crystal, space group, case, method, result, expt.
beta-TaNO, -, (001)-plane biaxial strain: +2%, r2SCAN+D3(BJ)-ATM, theoretical smallest direct gap 2.459 eV, "unstrained TaNO (P21/c): smallest direct gap = 2.67 eV (powder, optical)"
InCl3, R-3, at 3 GPa, DFT (LDA), theoretical smallest direct gap 3.318 eV, -
orthorhombic Sr₂CdS₃, Immm, -, r2SCAN0, theoretical smallest direct gap 4.128 eV, -
rhombohedral CdMg₂S₂Se, R3m, 8 GPa, GW (G₀W₀@r2SCAN), theoretical smallest direct gap 3.287 eV, -
BaWSe4, I41/amd, -, DFT-HSE06, theoretical smallest direct gap 1.770 eV, -
rhombohedral Cd₂Zn₃O₅, R3m, using the Mg₂Zn₃O₅ cell parameters, DFT-r2SCAN, theoretical smallest direct gap 0.339 eV, "Cd0.4Zn0.6O (alloy, wurtzite, P63mc): optical gap = 2.95 eV (direct, electrodeposited polycrystalline film, optical transmission)"
cubic NaRa₂O₆Cl, Fm3̄m, -, DFT-HSE06, theoretical smallest direct gap 2.861 eV; shear modulus (Hill average) 44.45 GPa; Young's modulus (Hill average) 114.1 GPa; elastic constant C11 133.4 GPa; elastic constant C12 64.68 GPa; elastic constant C44 52.78 GPa, -
trigonal RaCd₂Sb₂, P3̄m1, using the RaCd₂As₂ cell parameters, SCAN, theoretical smallest direct gap 0.453 eV, -
trigonal GeSi₂, P3̄m1, 0.5 GPa, DFT-HSE06, theoretical smallest direct gap 1.959 eV, -
Li3BiS4, I-42m, -, DFT-HSE06, theoretical smallest direct gap 2.188 eV; hole mass (harmonic mean over directions) 0.669 m_e, -
tetragonal Rb₂NaTeH, P4/mmm, -, DFT-HSE06, theoretical smallest direct gap 2.485 eV, -
tetragonal Cs₂NaAuO, P4/mmm, -, DFT-HSE06, theoretical smallest direct gap 1.708 eV, -